* RhCo3 (P-6m2): rSCAN computed bandgap energy 0.00 eV
* Se3TeZr2, ultrathin sheet: DFT-PBE (remark: doubtful) effective mass of electrons 0.76 m_e
* wurtzite OZn: DFT-PBEsol computed smallest direct gap 0.681 eV; vs measured: band gap 3.2 eV (bulk)
* KO6ScSn2 (Amm2, #38): MACE-MPA-0 (machine-learned potential) VRH shear modulus G 60.40 GPa, Hill-averaged Young's modulus 154.8 GPa, Poisson's ratio from the Hill-averaged bulk and shear moduli 0.281, polycrystalline longitudinal sound velocity 6.297 km s⁻¹, shear sound speed (polycrystalline) 3.474 km s⁻¹, Debye temperature (elastic) 479.9 K
* Ge3N8Si3 (P-6, #174), -1% axial strain in the [11-20] direction: DFT-PBEsol E_strain 0.898 meV atom⁻¹, uniaxial stress (tension positive) -2.456 GPa
* PRu2S (Pmm2, #25): DFT-PBE DOS near EF (about ±0.2 eV) 0.573 states/eV per atom, mean carrier speed at the Fermi energy 3.321 10⁵ m/s
* baddeleyite-type O2Ti (P2_1/c, #14): PET-MAD-S 1.6 (machine-learned potential) V/N 9.8 Å3/atom; vs measured: volume 8.68 Å³/atom (diffraction)
* Cl3Cs2I3Pb2 (P-4m2, #115): DFT-PBE V/N 46.1 Å3/atom
* Al2Rh (P4/mmm, #123): PET-OMat-S (machine-learned potential) (remark: without LO-TO splitting) ω_max(Γ) 361 cm^-1
* 2H-SeZn, +1.5% biaxial strain in (0001), no Poisson relaxation: DFT-PBE direction-averaged hole mass mh (harmonic mean) 0.237 m_e, E_strain 5.046 meV atom⁻¹, average in-plane normal stress (+ tensile, − compressive) 1.966 GPa; vs measured: unstrained SeZn (F-43m): hole mass 0.6 m_e (density-of-states)
* CuF4Na2 (P2_1/c, #14): DFT-PBE shortest Na–X distance (X in the first shell) 2.311 Å, longest center-to-vertex distance in the Na coordination polyhedron 2.695 Å
* Ba4GaO8Ta (C2/m, #12), +3.6% axial strain in the [100] direction: DFT-PBEsol (remark: doubtful) direction-averaged hole mass mh (harmonic mean) 2.410 m_e
* MoO9W2 (Cmmm, #65), pressurized to 5 GPa: PBE0@PBE computed smallest direct gap 3.219 eV
* WMoO6, sheet: DFT-PBEsol computed smallest direct gap 2.229 eV
* MoSe2, ultrathin sheet, uniaxial strain of +2.4% in the sheet plane, transverse to the shortest primitive vector: HSE03 computed bandgap energy 1.77 eV
* MoReS3Te (P3m1, #156), pressurized to 2 GPa: PBE+D3(BJ) DOS near EF (about ±0.2 eV) 0.471 states/eV per atom, spin polarisation in the vicinity of the Fermi level 9.92 %, maximum site-projected spin moment 0.376 μ_B